{"formula": "MnNiV2O7", "sg": "C2", "case": "under uniaxial strain of -4.5% in the [001] direction, other dimensions fixed", "xc": "DFT-LDA", "remark": "not the ground state", "magnetic moment [μB/atom]": 0.40}
{"formula": "Zr3Se5Te", "sg": "R3", "xc": "HSE03", "calculated band gap [eV]": 0.62}
{"formula": "Pb3CdSeTe3", "sg": "Cm", "case": "biaxially strained by +2% in the (001) plane", "xc": "r²SCAN", "hole mass (harmonic mean over directions) [m_e]": 0.312, "energy relative to the unstrained cell [meV/atom]": 5.951, "mean in-plane stress, positive in tension [GPa]": 1.431}
{"formula": "hexagonal diamond Si", "sg": "P63/mmc", "case": "+0.75% shear strain between [11-20] and [0001]", "xc": "GGA-PBEsol", "energy relative to the unstrained cell [meV/atom]": 0.167, "shear stress [GPa]": 0.356}
{"formula": "TaW3Cu2", "sg": "Cmmm", "xc": "GGA-PBEsol", "bulk modulus [GPa]": 239}
{"formula": "AgLiIn2Te4", "sg": "Aem2", "xc": "AM05", "remark": "doubtful: it includes the strain energy of another functional's geometry", "formation energy [eV/atom]": -0.39}
{"formula": "PbB2F8", "sg": "P-3m1", "xc": "rev-vdW-DF2", "volume [Å³/atom]": 13.2}
{"formula": "RhCo3Ni2Ga6", "sg": "I4/mmm", "case": "biaxially strained by +3% in the (110) plane", "xc": "GGA-PBEsol", "magnetic moment [μB/atom]": 0.06}
{"formula": "PdAg4Zn4", "sg": "I4/mmm", "xc": "HSE", "volume [Å³/atom]": 15.9}
{"formula": "Ag2ZnSi2", "sg": "C2/m", "xc": "vdW-DF2", "remark": "doubtful: this method may have relaxed the cell to another structure than the given one", "density of states within about 0.2 eV of the Fermi level [states/eV per atom]": 0.334}
{"formula": "W6CoPtNi4", "sg": "Amm2", "xc": "r²SCAN", "lattice constant a [Å]": 2.659, "lattice constant b [Å]": 5.302, "lattice constant c [Å]": 22.88, "density [g/cm³]": 16.39, "mean distance to the nearest neighbour [Å]": 2.620, "shortest distance from Pt to its first shell of neighbours [Å]": 2.651}
{"formula": "Fe3B", "sg": "I-42m", "case": "+3% biaxial strain in the (001) plane", "xc": "HISS", "magnetic moment [μB/atom]": 2.02}
{"formula": "CClN", "sg": "Pmmn", "case": "at 4.5 GPa", "xc": "DFT-LDA", "remark": "without LO-TO splitting", "highest zone-center phonon [cm-1]": 2258, "experimental value": "CClN (Pmmn) at ambient pressure: highest zone-centre phonon = 2210 cm⁻¹ (polycrystal, 78 K, Raman)"}
{"formula": "Pt2SnSi2", "sg": "P6_3/mmc", "xc": "HSE", "formation energy [eV/atom]": -0.66}
{"formula": "In2ZnSiO4", "sg": "C2/m", "case": "biaxially strained by +3% in the (001) plane", "xc": "r²SCAN", "volume [Å³/atom]": 12.6}
{"formula": "NbCo6Ni5", "sg": "Cmmm", "xc": "GGA-PBEsol", "formation energy [eV/atom]": 0.10}